DFT results

We ran DFT (LDA) on a 2D slab of vanadium(IV) fluoride (VF₄) and found that its electron affinity is 6.93 eV.
We ran DFT-PBE on the (100) face of hafnium titanate (HfTiO₄) (space group Pmn2₁) (5.8 Å film) and found that its electron affinity is 3.58 eV.
When CdZn₂SeTe₂ (112̄0) (space group P3m1) (4.3 Å film) is calculated with DFT-HSE06, the electron affinity is 2.91 eV.
When B1 muriate of potash (110) (6.8 Å film) is calculated with DFT-PBE, the electron affinity is 1.57 eV. When KCl (Fm-3m) is measured, the electron affinity is 0.6 eV (published photoelectric threshold minus luminescence-excitation gap).
We ran PBE0@PBE on a 2D slab of Ga₂TeSe (space group R3m) (3 layers) (remark: doubtful) and found that its electron affinity is 3.33 eV.
When InAlO₃ (112̄0) (space group R3c) (7.7 Å film) is calculated with DFT (LDA), the electron affinity is 5.02 eV.
When a sheet of As2O3 (space group P21/c) (1 layer) is calculated with PBE+D3(BJ), the electron affinity is 2.28 eV.
We ran PBE+D3(BJ) on a sheet of TaVO5 (space group P21/m) (2 layers) and found that its electron affinity is 6.75 eV.
When SnSiO₄ (010) (space group P2₁2₁2) (9.8 Å film) is calculated with PBE0@PBE, the electron affinity is 4.36 eV.
When a sheet of WSSe is calculated with revTPSS (remark: doubtful), the electron affinity is 3.95 eV.
When the (100) face of hafnium zirconate (HfZrO₄) (space group Cmmm) (13.7 Å film) is calculated with DFT-PBEsol, the electron affinity is 3.73 eV.
When Mg₄ZnO₅ (010) (space group Immm) (4.2 Å film) is calculated with DFT-PBEsol, the electron affinity is 2.40 eV.